C15 CaNi2
functional: r2SCAN meta-GGA
calculated E_g: 0.00 eV
experimental value: band gap 0 eV (a metal, no gap)

Sr3Y4O9 [R32]
functional: HSE06 hybrid DFT
calculated E_g: 4.95 eV

PbSn4Te5 [I4/mmm]
functional: HSE06 hybrid DFT
calculated E_g: 0.35 eV

ordered Mg0.75Cd0.25Se [P-43m]
functional: G0W0 with spin-orbit coupling
calculated E_g: 3.67 eV

Ca2Sn3O8 [C2/m]
functional: HSE06 hybrid DFT
calculated E_g: 4.38 eV

Cu2InAlSe4 [I-4]
functional: HSE06 hybrid DFT
calculated E_g: 1.48 eV

Sc3Al5O12 [Ia-3d]
functional: HSE06+D3
calculated E_g: 5.93 eV

SrCaZn [Pnma]
functional: r2SCAN meta-GGA
calculated E_g: 0.00 eV

Ag2GeO3 [P212121]
functional: DD-r²SCANH with spin-orbit coupling
calculated E_g: 1.71 eV
experimental value: Ag2GeO3 (phase not stated): band gap 1.8 eV

Cu2Ti3O8 [C2/m]
functional: r²SCAN+U
calculated E_g: 2.08 eV

La2MoO6 [I-42m]
functional: HSE06 hybrid DFT
calculated E_g: 5.18 eV
experimental value: band gap 3.65 eV (powder, absorption edge from reflection spectrum)

Ba2ZnGe2O7 [P-421m]
functional: HSE06 hybrid DFT
calculated E_g: 5.04 eV